Within DFT (LDA), tetragonal ordered Sr₀.₅Ca₀.₅ZrO₃ [P4/mmm, #123] is found to have a m_e* of 0.49 mₑ. Within DFT (PBE), monoclinic GeSi₂O₆ [C2, #5] (+1% (001) biaxial strain) (remark: doubtful) is found to have a hole eff. mass (directional harmonic avg.) of 3.572 mₑ. Within PET-OMAD-S (machine-learned potential), monoclinic CSi₂N₄ [P2₁/m, #11] is found to have an arithmetic mean of the Voigt and Reuss shear moduli of 124.9 GPa, a VRH Young's modulus of 323.1 GPa, a Poisson's ratio (Voigt–Reuss–Hill average) of 0.294, an empirical-model Hv of 18.86 GPa, a polycrystalline longitudinal sound velocity of 11.44 km/s and a polycrystalline shear wave velocity of 6.179 km/s. Within DFT (PBE), GeSiO4 [Cmmm] (+2.4% uniaxial strain along [100], other dimensions held) is found to have a strain energy per atom of 7.233 meV atom⁻¹ and a uniaxial stress σ (positive in tension) of 10.93 GPa. Within DFT (PBEsol), costibite CoSbS [Pmn2₁, #31] is found to have an atomic volume of 16.5 A^3/atom. When it is measured, the volume is 17.15 Å³/atom (diffraction). cubic ordered MgSe₀.₇₅S₀.₂₅ [Pm3̄m, #221] (+1.2% [001]/[110] shear strain) was studied in PBE0@PBE, where its theoretical E_g^dir equals 3.388 eV. trigonal MoReS₂Te₂ [P3m1, #156] (-0.8% axial strain in the [0001] direction) was studied in PBE+D3(BJ), where its mean density of states in a window of roughly ±0.2 eV centred on E_F equals 0.429 states/eV per atom, its strain energy per atom equals 0.318 meV atom⁻¹ and its uniaxial stress σ (positive in tension) equals -0.600 GPa. orthorhombic ordered Sn₀.₅Ge₀.₅S₀.₅Se₀.₅ [Pmn2₁, #31] was studied in rev-vdW-DF2, where its atomic volume equals 24.0 A^3/atom. rhombohedral Mn₂NiCdSb₂ [R3m, #160] (-3% equibiaxial strain in (101̄0), other strain components zero) was studied in DFT (PBEsol), where its mean NN distance equals 2.527 Å, its shortest Sb–neighbor distance in the first coordination shell equals 2.442 Å and its largest Sb–ligand distance in the first coordination shell equals 2.899 Å. RhNi [R-3m] (on the lattice of CoNi) was studied in rVV10, where its net spin moment equals 0.00 μ_B/atom. Within optB86b-vdW, a two-dimensional crystal of ordered SnS₁.₂₅Se₀.₇₅ (uniaxially strained in-plane by +1%, normal to a shortest lattice vector) (remark: doubtful) is found to have an EA of 5.22 eV. Within DFT (PBE), monoclinic Au₃InSb [P2/m, #10] (remark: doubtful: it includes the strain energy of another functional's geometry) is found to have a formation energy from the elements of -0.06 eV per atom.